| Crystal | Symmetry | System | Theory | Result | experiment |
|---|---|---|---|---|---|
| orthorhombic MnFePtNi | Pmmm, No. 47 | +3% [001] uniaxial strain | DFT-LDA | net spin moment 0.00 Bohr magnetons per atom | - |
| Mg3Hf2O7 | Cmc21 | +1.5% biaxial strain in the (001) plane | MACE-MPA-0 (machine-learned potential) | average volume per atom 11.9 Å3/atom | - |
| zinc-blende CdS | - | - | PET-OMAD-S+D3(BJ) (machine-learned potential) | average volume per atom 24.0 Å3/atom | volume = 24.81 Å³/atom (diffraction) |
| CaCu5-type SrCu5 | P6/mmm, No. 191 | +4.5% biaxial strain parallel to (0001), zero out-of-plane strain | DFT (r2SCAN) | average distance from each atom to its closest neighbor 2.641 Å; minimum distance from Cu to its nearest neighbors 2.537 Å; maximum first-shell Cu–neighbour separation r_max 2.740 Å | - |